In the lab, SiC (3C, F-43m) shows a smallest direct gap of 6.0 eV (298 K). At the HSEsol level, 2H-SiC (space group P63mc) (B4-type starting model) shows a calculated minimum vertical band gap of 4.999 eV.
Experiment gives unstrained SiO2 (P42/mnm) an optical gap of 8.75 eV (single crystal, 290 K, optical absorption threshold). At the GGA-PBE level, alpha-cristobalite SiO2 (space group P41212) (+2.4% (001) biaxial strain) shows a calculated minimum vertical band gap of 5.497 eV.
In experiments on TeO2 (P43212), the smallest direct gap is 3.79 eV (alpha-TeO2 (paratellurite), powder, diffuse reflectance spectroscopy). At the GGA-PBEsol level, α-TeO2 shows a calculated minimum vertical band gap of 2.926 eV.
At the GW (G0W0@PBE) level, orthorhombic ordered Ga0.5Al0.5As0.25P0.75 (space group Fmm2) (+2% strain along the [010] axis, no transverse cell relaxation) shows a calculated minimum vertical band gap of 2.001 eV.
In the lab, GaN (F-43m) shows a band gap of 3.3 eV (cubic). According to PBE+D3, cubic GaN has a calculated minimum vertical band gap of 1.557 eV.
According to mBJ, SnGeSeTe (space group Pmc21) (+1% biaxial strain in the (100) plane) has a calculated minimum vertical band gap of 1.016 eV.
At the HSE06+D3(BJ)-ATM level, rhombohedral HfSTe (space group R3m) shows a calculated minimum vertical band gap of 1.371 eV.
At the GGA-PBEsol level, Lu2S3 (space group R-3c) shows a calculated minimum vertical band gap of 2.605 eV.
As measured, unstrained CdS (β, zincblende, F-43m) has a band gap of 2.5 eV. According to B3LYP, zinc-blende CdS (space group F-43m) (uniaxial [001] strain of +3%) has a calculated minimum vertical band gap of 2.317 eV.
According to GGA-PBEsol, ScTlS2 (space group P63/mmc) has a calculated minimum vertical band gap of 1.522 eV.
According to GLLB-SC, tetragonal AgReO4 (space group I41/a) (+2.4% (100) biaxial strain) has a calculated minimum vertical band gap of 3.980 eV.
At the HSE06@PBE level, monoclinic HfGePbO6 (space group P2) shows a calculated minimum vertical band gap of 3.759 eV.
According to PBE0@PBE, LuAlO3 (space group Cm) has a calculated minimum vertical band gap of 6.422 eV.
At the HSE06@PBE level, Hg11Ga4P4Cl16 (space group C2/m) (+2% uniaxial strain along [001]) shows a calculated minimum vertical band gap of 3.095 eV.
At the LDA level, a free-standing 2D crystal of GeSe shows a calculated minimum vertical band gap of 0.861 eV.
Experiment gives AlN (P63mc) a band gap of 6.2 eV (2H, 300 K). According to PBE0, AlN has a calculated minimum vertical band gap of 6.138 eV.